Q: What does EAM (force field) give for AlW$_3$ (Immm)?
A: The cell volume per atom is 16.5 Å³ per atom.

Q: What does r2SCAN+rVV10 give for C$_{14}$H$_{14}$N$_4$O$_4$ (P$\bar{1}$) (+3% (001) biaxial strain)?
A: The cell volume per atom is 9.2 Å³ per atom.
Measurements on unstrained C14H14N4O4 (P-1) find a volume of 9.93 Å³/atom (298 K, diffraction).

Task: estimate the r2SCAN meta-GGA result for TiPtGe (P4/nmm) (+1.5% biaxial strain in the (001) plane).
Answer: cell volume per atom 18.8 Å³ per atom

Task: estimate the PET-OMat-S (machine-learned potential) result for CdHgS$_2$ (Pna2$_1$) (+1.5% (001) biaxial strain).
Answer: cell volume per atom 27.1 Å³ per atom

Task: estimate the r2SCAN meta-GGA result for Cu$_3$NbO$_4$ (I$\bar{4}$2m).
Answer: cell volume per atom 12.4 Å³ per atom

Task: estimate the r2SCAN+rVV10 result for MoVTe4 (P-3m1) (+2% biaxial strain in the (0001) plane).
Answer: cell volume per atom 26.6 Å³ per atom

Task: estimate the HSE06 hybrid DFT result for Sr$_2$AgSn (P2$_1$/m).
Answer: cell volume per atom 34.2 Å³ per atom

Task: estimate the r2SCAN meta-GGA result for Cs$_2$MoI$_3$Br$_3$ (P$\bar{3}$m1) (-1% (0001) biaxial strain).
Answer: cell volume per atom 38.8 Å³ per atom

Task: estimate the PET-OMat-S (machine-learned potential) result for ZnPtBi2O8 (P2/m).
Answer: cell volume per atom 13.0 Å³ per atom

Q: What does r2SCAN meta-GGA give for PtGeTe (Pca2$_1$)?
A: The cell volume per atom is 20.9 Å³ per atom.

Q: What does r2SCAN+rVV10 give for Ti$_4$SnSe$_6$Te$_4$ (P3m1)?
A: The cell volume per atom is 25.4 Å³ per atom.

Task: estimate the r2SCAN meta-GGA result for Lu$_2$IrCo (P4/mmm) (at 5 gigapascals).
Answer: cell volume per atom 17.6 Å³ per atom

Task: estimate the r2SCAN meta-GGA result for Si$_2$Te$_3$ (silicon telluride) (P1).
Answer: cell volume per atom 28.6 Å³ per atom

Q: What does HSE06 hybrid DFT give for HfAuSi$_2$ (P4/nmm)?
A: The cell volume per atom is 16.7 Å³ per atom.

Task: estimate the DFT (PBEsol) result for LaAg$_2$Ga$_2$ (I4/mmm).
Answer: cell volume per atom 20.4 Å³ per atom

Q: What does DFT (PBEsol) give for Ga4AlN3As2 (Cm)?
A: The cell volume per atom is 14.9 Å³ per atom.

Task: estimate the HSE06 hybrid DFT result for MgHF (Pmn2$_1$).
Answer: cell volume per atom 10.6 Å³ per atom

Task: estimate the LAK result for YGe$_2$TaO$_8$ (I$\bar{4}$m2) (uniaxially strained by +4.5% along [001]).
Answer: cell volume per atom 12.3 Å³ per atom

Q: What does SCAN+rVV10 give for AgCuBi (I4/mmm) (uniaxially strained by +1.2% along [100])?
A: The cell volume per atom is 19.7 Å³ per atom.

Task: estimate the DFT (PBEsol) result for B7P3As2Sb2 (R3m).
Answer: cell volume per atom 13.9 Å³ per atom

Task: estimate the PET-MAD-S 1.6 (machine-learned potential) result for Ca$_2$InAgTe$_4$ (P2/m).
Answer: cell volume per atom 30.1 Å³ per atom

Task: estimate the DFT (PBEsol) result for cubic perovskite CaSnO3 (Pm-3m).
Answer: cell volume per atom 13.0 Å³ per atom
Experimentally, it has a volume of 10.97 Å³/atom (diffraction).

Q: What does GAM give for PbVF$_6$ (R$\bar{3}$m)?
A: The cell volume per atom is 13.8 Å³ per atom.

Task: estimate the r2SCAN meta-GGA result for Mn$_2$Ti$_2$CSi$_2$ (I4/mmm) (remark: doubtful).
Answer: cell volume per atom 12.8 Å³ per atom

Task: estimate the MACE-MPA-0 (machine-learned potential) result for Ni$_2$MnFe (P4/mmm).
Answer: cell volume per atom 11.6 Å³ per atom

Task: estimate the HSE06 hybrid DFT result for In$_2$HfBr$_2$I$_4$ (C2/m).
Answer: cell volume per atom 40.0 Å³ per atom

Task: estimate the r2SCAN+D3(BJ) result for C$_5$H$_4$N$_2$Se$_2$ (P2$_1$/m) (-1% (010) biaxial strain).
Answer: cell volume per atom 11.6 Å³ per atom

Q: What does HSE12 give for Co$_2$Ru$_4$Ni$_6$Cu$_3$ (C2/m) (uniaxially strained by -2.25% along [010]) (remark: doubtful)?
A: The cell volume per atom is 12.5 Å³ per atom.

Task: estimate the HSE06 hybrid DFT result for Fe2PtAlC (P4/mmm) (remark: doubtful).
Answer: cell volume per atom 12.4 Å³ per atom

Task: estimate the r2SCAN meta-GGA result for KGaTe$_2$ (I$\bar{4}$2d).
Answer: cell volume per atom 36.4 Å³ per atom

Task: estimate the PET-OMat-S (machine-learned potential) result for PtZn$_2$Si (P6$_3$/mmc).
Answer: cell volume per atom 15.5 Å³ per atom

Task: estimate the r2SCAN meta-GGA result for Be$_3$CdCu$_3$S$_7$ (R3m).
Answer: cell volume per atom 17.0 Å³ per atom